First-principles data

SrCu2O2 (space group I41/amd) (+2% biaxial strain in the (001) plane) was studied in rigid-ion Morse (force field) (remark: doubtful: it relaxed to a cell whose proportions differ from the given one's by over 8%), where its volume equals 14 Å³ per atom. ordered CuIn₂.₅Ga₀.₅P₂S₂ (space group I4̄2m) was studied in HSE06, where its volume equals 23 Å³ per atom. AgPd₄Sn (space group F4̄3m) was studied in SevenNet-l3i5 (machine-learned potential), where its volume equals 17 Å³ per atom. Within PBEsol, SrCuF6 (space group R-3m) is found to have a volume of 12 Å³ per atom. In the lab, C12H14N4O6Zn (P-1) at ambient pressure shows a volume of 9.92 Å³/atom (293 K, diffraction). Within r²SCAN+D3(BJ), C12H14N4O6Zn (space group P-1) (at 1 GPa) is found to have a volume of 9 Å³ per atom. When Ag3AsO4 (P-43n) at ambient pressure is measured, the volume is 14.31 Å³/atom (diffraction). Within r²SCAN, silver(I) arsenate (space group P4̄3n) (pressurized to 6 GPa) is found to have a volume of 14 Å³ per atom. Within r²SCAN, Hf3B2N (space group P-3m1) is found to have a volume of 13 Å³ per atom. Within WC, AlBiO₃ (space group C2/m) is found to have a volume of 12 Å³ per atom. Fe₄Co₂PdNi (space group P4mm) (pressurized to 2 GPa) was studied in MACE-MPA-0 (machine-learned potential) (remark: doubtful: it relaxed to a cell whose proportions differ from the given one's by over 8%), where its volume equals 12 Å³ per atom. ordered Hg₀.₇₅Cd₀.₂₅S (space group Amm2) was studied in PET-OMAD-S (machine-learned potential), where its volume equals 25 Å³ per atom. Cr₂Ir (space group Fd3̄m) was studied in PET-OMAD-S (machine-learned potential), where its volume equals 12 Å³ per atom. CrBiS2 (space group R-3m) was studied in PBEsol, where its volume equals 21 Å³ per atom. Hg4ZnSeTe4 (space group I-4m2) (-1% biaxial strain in the (001) plane) was studied in r²SCAN, where its volume equals 33 Å³ per atom. C₁₂H₁₂Te₄ (space group C2/m) (pressurized to 4.5 GPa) was studied in r²SCAN+D4, where its volume equals 11 Å³ per atom. Within AM05, HfPdSb (space group P-62m) is found to have a volume of 19 Å³ per atom. Within PBEsol, Y₃Au₂Cu₃ (space group P6̄2m) is found to have a volume of 20 Å³ per atom. ordered Mg₀.₂₅Hg₀.₂₅Zn₀.₂₅Cd₀.₂₅S (space group Cm) was studied in BEEF-vdW, where its volume equals 24 Å³ per atom. Cu7Ag (space group P-6m2) (-0.75% biaxial strain in the (10-10) plane) was studied in r²SCAN, where its volume equals 12 Å³ per atom. W2Mo2S2Te5Se (space group Cm) (+3% biaxial strain in the (001) plane) was studied in rev-vdW-DF2, where its volume equals 24 Å³ per atom. Nb6AlGaC2 (space group Amm2) (+2% biaxial strain in the (010) plane) was studied in PET-OMat-S (machine-learned potential), where its volume equals 15 Å³ per atom. Within MACE-MPA-0 (machine-learned potential), PdAgCuO₄ (space group Imma) (under biaxial strain of -1% in the (001) plane) is found to have a volume of 12 Å³ per atom. Within OFR2, ZrPdCuTl (space group F4̄3m) is found to have a volume of 17 Å³ per atom. Within LDA, MgNa₂SnS₄ (space group I4̄) is found to have a volume of 24 Å³ per atom. As measured, unstrained Ti2Co (Fd-3m) has a volume of 12.70 Å³/atom (diffraction). Within r²SCAN, Ti₂Co (space group I4/mmm) (-1.2% axial strain in the [110] direction) is found to have a volume of 14 Å³ per atom.